First-principles data

At the PET-MAD-S 1.6 (machine-learned potential) level, BeCd2ZnSe4 in Pm ((100) biaxial strain, ε = +1.5%) shows a mean atomic volume of 25 Å3/atom.

At the GLLB-SC level, SnGeO4 in Cmmm (+1.5% biaxial strain in the (001) plane) shows a calculated electronic band gap of 2.7 eV.

According to SevenNet-l3i5 (machine-learned potential), TiCoGeSi3 in C2 has an isotropic shear modulus μ (Hill approximation) of 34.04 GPa and a Young's modulus E in the Hill approximation of 94.66 GPa.

According to LDA+U, LiWO2 in R-3m has a near-Fermi-level density of states (DOS, window half-width ≈ 0.2 eV) of 0.208 states/eV per atom and a mean Fermi speed of 7.352 10⁵ m/s.

At the GW (G0W0@PBEsol) level, cubic CaTiO3 in Pm-3m shows a calculated direct band gap of 3.972 eV. As measured, CaTiO3 (orthorhombic perovskite, Pnma) has a smallest direct gap of 3.5 eV (Gamma-Gamma, approximate).

At the DFT (PBE) level, Li2NbBiO6 in R3 ((0001) biaxial strain, ε = +3.6%) shows an ε⊥ (normal to the (0001) plane) of -0.776 %.

According to GW (G0W0@PBEsol), orthorhombic GeS in Pnma has a calculated direct band gap of 1.510 eV. Experiment gives it a smallest direct gap of 1.59 eV (single crystal, 295 K, photoreflectance).

At the DFT (PBEsol) level, a sheet of Sn3SSe5 shows a mh* (harmonic average over directions) of 0.386 m_e.